DFT results

Task: estimate the GGA-PBEsol result for a neutral Ge vacancy in Ge3N4 [I-43d] (28-atom cell).
Answer: net spin moment of the cell 4 μB

Q: What does LDA give for a zinc substitutional on indium (site 2 of 4) in ordered In0.8Al0.2P [No. 160] (x_Zn = 8.33%)?
A: The computed widest gap near the Fermi level is 0.574 eV and the computed gap between filled and empty levels is 0.000 eV.
Experimentally, In0.8Al0.2P (P63mc) has a band gap of 1.8 eV (nanostructure, 300 K, broad cathodoluminescence peak assigned to the shell).